Calculated properties

MoCuAl2 (#123), (100)-plane biaxial strain: +2.4%, cell clamped out of plane by r²SCAN => mean NN distance 2.681 Å, distance from molybdenum to the closest atom in its first coordination shell 2.681 Å, distance from Mo to its farthest first-shell neighbor 2.850 Å
RbAlAsH (#186) by HSE06 => unit cell dimension a 4.096 Å, length of lattice vector c 12.84 Å, mass per unit volume 3.354 g/cc, mean NN distance 2.136 Å
Li2InNiF8 (Cmmm), at 6 GPa by PBEsol => cell volume per atom 10 Å^3/atom
TiRhCoGe (#160), (0001) in-plane biaxial strain of +1.6% by HSE06 => maximum atom-resolved spin moment 1.780 Bohr magnetons
Fe2CoAl2Ga2 (#69), (001)-plane biaxial strain: -4.5%, cell clamped out of plane by HSE06 => D(E) averaged from about 0.2 eV below to about 0.2 eV above E_F 0.164 states/eV per atom
BaRhIrSn2 (#129) by LDA => cell volume per atom 23 Å^3/atom
ordered KInAs0.75P0.25 (#1) by r²SCAN (remark: doubtful) => conduction-band effective mass 0.21 mₑ
Mn2Co4AlSn (#166) by PBEsol => D(E) averaged from about 0.2 eV below to about 0.2 eV above E_F 0.423 states/eV per atom, spin polarization around the Fermi energy 82.11 %, Voigt–Reuss–Hill shear modulus 98.06 GPa, polycrystalline Young's modulus (Hill) 253.3 GPa, second-order elastic constant C11 364.8 GPa, second-order elastic constant C12 134.9 GPa
HgN3 (P21/c) by HSE06+D3 => theoretical lowest direct band-gap energy E_dir 3.626 eV
Ga3BP4 (#121) by GFN1-xTB (tight binding) => cell volume per atom 20 Å^3/atom
Fe2Co2Pd3 (#160), (0001) in-plane biaxial strain of +0.8% by HSE06 => total magnetic moment per atom 1.6 Bohr magnetons per atom
Cl (#64) by r²SCAN => theoretical energy gap 3.1 eV
B4BiAsSb2 (Amm2), +0.8% biaxial strain in the (001) plane by HSE06 => theoretical lowest direct band-gap energy E_dir 1.022 eV, median energy of optical excitations 5.500 eV, energy relative to the unstrained structure 1.579 meV per atom, average in-plane stress (σ_xx + σ_yy)/2 (tensile > 0) 1.827 GPa
ordered Sn0.125Ge0.125Si0.75 (#5), C2-type ordering by rev-vdW-DF2 (remark: doubtful: it includes the strain energy of another functional's geometry) => energy relative to the ordered I-4 structure -1.930 meV per atom
WAu3Ni (#15) by PET-OMat-S (machine-learned potential) => lowest zone-centre optic mode frequency (negative when imaginary) -49.87 cm-1
ordered Al0.5Ga0.5 (#166), (0001) in-plane biaxial strain of -0.5% by MACE-MPA-0 (machine-learned potential) (remark: without LO-TO splitting) => top zone-centre optical mode 217 cm-1
NaLi2CrF6 (#148), same cell size and shape as NaLi2MoF6 by r²SCAN => maximum atom-resolved spin moment 2.861 Bohr magnetons
Ti6IrPd (#200) by rSCAN => D(E) averaged from about 0.2 eV below to about 0.2 eV above E_F 1.362 states/eV per atom
FePd2Cu (#139), 90° spin-spiral state by PBEsol => mean NN distance 2.613 Å
BrI (#63), initial space group Cmcm by RPA@r2SCAN (remark: doubtful: it includes the strain energy of another functional's geometry) => heat of formation -0.2 eV per atom [lab value: BrI (Cmc21): formation enthalpy -2.5 kcal/mol, or -0.0542 eV/atom (from solid iodine and liquid bromine, calorimetry)]
ZrTa2Si2 (P4/mbm) by PBEsol => heat of formation -0.7 eV per atom
Ir5Sn2 (#123) by PBEsol => lowest zone-centre optic mode frequency (negative when imaginary) 54.78 cm-1
HfZrTaSe6 (#156) by LDA => D(E) averaged from about 0.2 eV below to about 0.2 eV above E_F 0.335 states/eV per atom
MnNiSi (#194), under 1.5 GPa by r²SCAN => D(E) averaged from about 0.2 eV below to about 0.2 eV above E_F 0.589 states/eV per atom, spin polarization around the Fermi energy -53.84 %, maximum atom-resolved spin moment 3.527 Bohr magnetons
Ge2Si2C (Imm2) by HSE06 (remark: doubtful: it includes the strain energy of another functional's geometry) => heat of formation 0.4 eV per atom
NiAuCo3In (#187) by PBEsol+SOC => total magnetic moment per atom 0.8 Bohr magnetons per atom
MoIr3 (#63) by r²SCAN => cell volume per atom 14 Å^3/atom [lab value: MoIr3 (P63/mmc): volume 14.29 Å³/atom (diffraction)]
C2H9N4O4P (#9) by r2SCAN+D3(BJ) => theoretical lowest direct band-gap energy E_dir 5.342 eV
WMo2Te6 (#187) by r2SCAN+rVV10 => heat of formation -0.2 eV per atom
FeNi3S4 (P-43m), +3% biaxial strain in the (001) plane by PBEsol+DMFT => largest screened d-shell local moment in the paramagnetic phase 0.688 Bohr magnetons, maximum short-time (τ = 0) d-shell moment 1.916 Bohr magnetons, quasiparticle mass renormalisation 1.617
GeS2 (#92) by HSE06 => mass per unit volume 3.117 g/cc, mean NN distance 2.201 Å, unit cell dimension a 5.933 Å, length of lattice vector c 8.277 Å, ⟨d_NN⟩ (S site, 2-fold coordination) 2.225 Å [lab value: GeS2 (phase not stated): density 3.01 g/cm³]
LaY4ScO9 (Cm) by HSE06 => theoretical lowest direct band-gap energy E_dir 5.412 eV